PbZrO3 (lead(II) zirconate) in R3c, no. 161
functional: r2SCAN meta-GGA
volume: 14.6 Å³/atom
experiment: PbZrO3 (Pbam): volume = 14.25 Å³/atom (300 K, diffraction)

CdNi2Tb2 in Cmmm, no. 65
functional: r2SCAN meta-GGA
volume: 20.2 Å³/atom

Zr3ThTe in I4/mmm, no. 139
functional: r2SCAN+rVV10
volume: 25.4 Å³/atom

LaSI (lanthanum sulfoiodide) in Pbca, no. 61
functional: r2SCAN+rVV10
volume: 31.8 Å³/atom

ZrPbSi2O8 in I-4, no. 82
functional: r2SCAN+rVV10
volume: 10.2 Å³/atom

CaSn2Cl6 in R-3m
functional: r2SCAN+rVV10
volume: 28.8 Å³/atom

Hf3NaP4 in R-3m, no. 166
functional: r2SCAN meta-GGA
volume: 19.5 Å³/atom

LaLiNH in P3m1, no. 156
functional: r2SCAN meta-GGA
volume: 16.5 Å³/atom

Bi2PoO4Cl2 in I4/mmm, no. 139
functional: r2SCAN+rVV10
volume: 16.8 Å³/atom

Sr2CoFeO6 in P4/mmm
functional: r2SCAN+U
volume: 11.3 Å³/atom

Ta2RbAsS2 in P63/mmc, no. 194
functional: r2SCAN+rVV10
volume: 19.5 Å³/atom

Na4B2O5 in C2/c, no. 15
functional: r2SCAN meta-GGA
volume: 11.1 Å³/atom
experiment: volume = 11.42 Å³/atom (diffraction)

Rb8Sb2O9 in P-1
functional: r2SCAN meta-GGA
volume: 23.5 Å³/atom

BiTeI (bismuth tellurium iodide) in P3m1, no. 156
functional: r2SCAN+D4
volume: 39.0 Å³/atom

Lu5Ir2 in C2/c
functional: r2SCAN meta-GGA
volume: 24.1 Å³/atom
experiment: volume = 23.72 Å³/atom (diffraction)

CsThAu4 in R3m
functional: r2SCAN meta-GGA
volume: 30.7 Å³/atom

Ir2Ba in Fd-3m, no. 227
functional: r2SCAN meta-GGA
volume: 20.4 Å³/atom

Pd2Ba2As in Immm, no. 71
functional: r2SCAN meta-GGA
volume: 25.6 Å³/atom

LaCuAs2 in P4/nmm
functional: r2SCAN meta-GGA
volume: 20.9 Å³/atom

TaMg5LiO8 in Immm, no. 71
functional: r2SCAN meta-GGA
volume: 10.3 Å³/atom

PbPtGd in P-62m, no. 189
functional: r2SCAN meta-GGA
volume: 23.1 Å³/atom

Th2ZnSb2N2 in C2
functional: r2SCAN meta-GGA
volume: 22.1 Å³/atom

Cd3O2Cl2 in P21/c, no. 14
functional: r2SCAN meta-GGA
volume: 18.5 Å³/atom

Al8GdSr3 in R3m, no. 160
functional: r2SCAN meta-GGA
volume: 22.6 Å³/atom